RbAu3Se2 (P-3m1), +3.6% biaxial strain in the (0001) plane by revPBE → cell volume per atom 34.2 Å³/atom; vs lab value: unstrained RbAu3Se2 (P-3m1): volume = 28.17 Å³/atom (diffraction)
WTeMoO9 (P3m1) by GGA-PBEsol → cell volume per atom 13.6 Å³/atom
BaAl2TiO6 (P4/mmm) by SevenNet-l3i5 (machine-learned potential) → cell volume per atom 10.5 Å³/atom
Sn2CSi5 (Cmm2), uniaxial strain ∥ [010]: -2.25% by GGA-PBEsol → cell volume per atom 20.0 Å³/atom
FeCo2NiB4 (Pm), +2% biaxial strain in the (010) plane by LDA → cell volume per atom 7.6 Å³/atom
ilmenite CdSnO3 (R-3) by MACE-MPA-0 (machine-learned potential) → cell volume per atom 13.5 Å³/atom
defect chalcopyrite ZnGa2S4 (I-4), +2% biaxial strain in the (001) plane by GGA-PBE → cell volume per atom 22.4 Å³/atom
YNbO4 (P-4m2) by AM05 → cell volume per atom 11.3 Å³/atom; vs lab value: YNbO4 (C2/c): volume = 12.22 Å³/atom (diffraction)
27R-silicon carbide, uniaxial strain ∥ [0001]: +1.5% by GGA-PBEsol → cell volume per atom 10.5 Å³/atom; vs lab value: unstrained SiC (27-layer polytype, R3m): volume = 10.34 Å³/atom (diffraction)
MgHgSe2 (R3m), at 4.5 gigapascals by PBE+D3(BJ) (remark: doubtful: the cell isn't fully relaxed) → cell volume per atom 25.9 Å³/atom
SrMgSe2 (R-3m), (0001) in-plane biaxial strain of -1.5% by PBEsol+D3 → cell volume per atom 24.0 Å³/atom
lanthanum lutetium oxide (P3m1) by revTPSS → cell volume per atom 14.4 Å³/atom
gold(I) sulfide (Pn-3m), at 6 gigapascals by SevenNet-0+D3(BJ) (machine-learned potential) → cell volume per atom 22.7 Å³/atom; vs lab value: Au2S (Pn-3m) at ambient pressure: volume = 21.09 Å³/atom (diffraction)
NaTl-type LiIn by SevenNet-l3i5 (machine-learned potential) → cell volume per atom 20.5 Å³/atom; vs lab value: volume = 19.53 Å³/atom (diffraction)
orthorhombic iron ditelluride by GGA-PBEsol → cell volume per atom 20.4 Å³/atom; vs lab value: volume = 21.44 Å³/atom (diffraction)
KLiO8I2 (R-3m) by GGA-PBEsol → cell volume per atom 16.0 Å³/atom
Na2In2GeS6 (Cc), uniaxial strain ∥ [100]: +0.75% by GGA-PBE → cell volume per atom 26.7 Å³/atom; vs lab value: unstrained Na2In2GeS6 (Cc): volume = 25.07 Å³/atom (293 K, diffraction)
Ga2AlPAs2 (Imm2), uniaxial strain ∥ [001]: -1.2% by LDA → cell volume per atom 21.5 Å³/atom
triiron silicide (Fm-3m), at 20 gigapascals by GGA-PBEsol → cell volume per atom 9.9 Å³/atom; vs lab value: Fe3Si (Fm-3m) at ambient pressure: volume = 11.24 Å³/atom (diffraction)
LaMn2Ni3 (P6/mmm) by MACE-MPA-0 (machine-learned potential) → cell volume per atom 15.5 Å³/atom
stannite Ag2ZnSnTe4, uniaxial strain ∥ [001]: -1.5% by GGA-PBE → cell volume per atom 33.5 Å³/atom
Mo3ReS6Se2 (Cm) by r2SCAN+D3(BJ) → cell volume per atom 18.5 Å³/atom
MgTm4Ni (F-43m) by GGA-PBE → cell volume per atom 25.1 Å³/atom
CdZnSeTe (R3m) by GGA-PBEsol → cell volume per atom 28.1 Å³/atom
Li2ZrWO6 (R3) by GGA-PBEsol → cell volume per atom 10.7 Å³/atom
AuGaTe2 (P-3m1) by PET-OMat-S (machine-learned potential) → cell volume per atom 25.7 Å³/atom
InAl3P2As2 (R3m), at 2 gigapascals by PET-MAD-S 1.6 (machine-learned potential) → cell volume per atom 22.4 Å³/atom
Sr3HfTi2O9 (P4/mmm), at 2.5 GPa by MACE-MPA-0 (machine-learned potential) → cell volume per atom 12.8 Å³/atom
SnGe3Se2Te2 (Pm) by rev-vdW-DF2 → cell volume per atom 26.7 Å³/atom
Zn4S3O (Cm) by PBEsol+D3 → cell volume per atom 17.0 Å³/atom
BaCaTi2O6 (Fm-3m) by BLYP → cell volume per atom 12.8 Å³/atom
Cu3Sn (P63/mmc), uniaxial strain ∥ [1-100]: -1.5% by MACE-MPA-0 (machine-learned potential) → cell volume per atom 14.4 Å³/atom; vs lab value: unstrained Cu3Sn (Cmcm): volume = 14.29 Å³/atom (293 K, diffraction)